Calculated properties

| Compound | Symmetry | System | measured | Method | Remark | Result |
|---|---|---|---|---|---|---|
| As4TiW4 | I4/m | - | - | r2SCAN | - | ρ 11.82 g cm⁻³; energy relative to competing phases 70 meV/atom; cohesive energy Ec 5.56 eV per atom; total density of states (TDOS) at EF 0.42 per eV per atom |
| trisodium vanadate | P-43n | - | - | r2SCAN | - | magnetization M 0.00 μB per atom |
| CsLa3SbTe | I4/mmm | - | - | PBE | - | enthalpy of formation -0.94 eV per atom |
| beta-zirconium monosilicide | - | (001) facet | - | PBE | - | surface energy σ 1.79 J/m² |
| Ga-doped Ge with a doping level of 10^20.05 cm⁻³ and a growth temperature of 900 °C | - | - | - | r2SCAN | - | log₁₀(p/cm⁻³) 20.05 |
| ScZrOs2 | Fm-3m | - | - | r2SCAN | - | enthalpy of formation -0.55 eV per atom |
| As7Re3 | Im-3m | - | volume 16.54 Å³/atom (diffraction) | r2SCAN | - | volume per atom 17.0 A^3/atom |
| thortveitite-type cadmium pyroarsenate | - | - | - | r2SCAN | - | enthalpy of formation -1.42 eV per atom |
| Au on 2-plane MgS on InP(110) | - | - | - | PBEsol line-up and work functions (HSE06 valence edge cancels) | - | Fermi-level pinning slope S 0.43 |
| AsCaCu | P6_3/mmc | - | - | r2SCAN | - | volume per atom 19.8 A^3/atom |
| Hg5P2Cl4 | P21 | - | - | r2SCAN+rVV10 | - | enthalpy of formation -0.53 eV per atom |
| cubic perovskite O3PaRb | - | - | - | r2SCAN | - | enthalpy of formation -3.37 eV per atom |
| Si: silicon with 1 N and 2 O added, and 2 Si removed, in charge state −1, structure e6bea4 | - | - | - | r2SCAN | - | energy relative to the starting structure -0.48 eV |
| Bi2Pt2O7 | Fd-3m | - | - | r2SCAN (on a learned potential's structures, which DFT didn't relax again where its forces were small, with any size correction from that potential's own relaxations) | - | migration energy of interstitial copper 1.32 eV |
| As2CsRh2 | I4/mmm | - | - | r2SCAN+rVV10 | - | enthalpy of formation -0.72 eV per atom |
| 350 °C-annealed GaSb with an AlSb content of 40% and beryllium doping of 10^18.2 cm⁻³ (growth conditions: 400 °C, anion share 0.6, 10^−3 bar hydrogen) | - | - | - | r2SCAN | an upper limit | log10 of the compensating charge density in e/cm³ 12 |
| ordered Cd0.2Zn0.8Cl2 | C2/m | - | - | r2SCAN+rVV10 | - | volume per atom 23.7 A^3/atom |
| GaP, doped with 10^17.6 cm⁻³ Zn, grown at 1000 °C with anion share 0.3 and 10^−2 bar of hydrogen, annealed at 500 °C | - | - | - | r2SCAN | - | log₁₀(p/cm⁻³) 17.53; thermal ionisation energy of the acceptor 0.0431 eV; supersaturation expressed as a chemical potential difference -1.21 eV |
| As4INaO6 | P6/mmm | - | - | HSE06 | - | theoretical band-gap energy 3.59 eV |
| HgS4Sb2 | C2/m | - | - | r2SCAN+rVV10 | - | magnetization M 0.00 μB per atom |
| NaInSe2 | R-3m | - | - | the study of doping limits (r2SCAN+rVV10, against HSE06's band edges) | - | p-type doping limit above the VBM 0.30 eV; n-type doping limit below the conduction band minimum -0.12 eV |
| RuSb2Te | P-1 | - | - | r2SCAN+rVV10 | - | volume per atom 25.1 A^3/atom |
| Na4Te8Th3 | R-3m | - | - | r2SCAN+rVV10 | - | ρ 5.80 g cm⁻³; energy relative to competing phases 68 meV/atom; cohesive energy Ec 4.21 eV per atom |
| Pd5AlP | P4/mmm | - | - | r2SCAN | - | ρ 9.55 g cm⁻³; energy relative to competing phases -31 meV/atom; cohesive energy Ec 4.60 eV per atom; total density of states (TDOS) at EF 0.13 per eV per atom |
| Si_(1−x)Ge_x (x = 5%) doped with 10^16.1 cm⁻³ In and grown at 700 °C | - | - | - | HSE with exchange set by host (25% Si, 33% Ge) | - | log₁₀(p/cm⁻³) 16.01; thermal ionisation energy of the acceptor 0.126 eV |
| zinc phosphorus trisulfide | C2/m | - | band gap 3.4 eV | HSE06 | - | theoretical band-gap energy 3.18 eV |
| Pt2PbSn2 | P63/mmc | - | - | LDA | - | ρ 12.81 g cm⁻³; total density of states (TDOS) at EF 0.40 per eV per atom |
| NbN on 1.4 nm HfO2 and 0.8 nm SiO2, oxygen plane with 1 C and 2 N, contact plane with 3 Hf and 1 Y, second plane with 4 C | - | - | - | PBEsol | - | work of separation 8.02 J/m² |
| HfO2: monoclinic HfO2 with 1 Ag, 1 F and 1 H added, in charge state +2, structure a313de | - | - | - | PBEsol | - | energy relative to the starting structure 0.24 eV |
| IrOs3Zr2 | R-3m | - | - | r2SCAN | - | theoretical band-gap energy 0.00 eV |
| SiO2: α-quartz with 1 Al and 1 H added, and 2 O and 1 Si removed, in charge state +2, structure 1b3ebe | - | - | - | r2SCAN | - | energy relative to the starting structure -2.27 eV |
| CaCu2Si2 | I4/mmm | - | - | r2SCAN | - | magnetization M 0.00 μB per atom |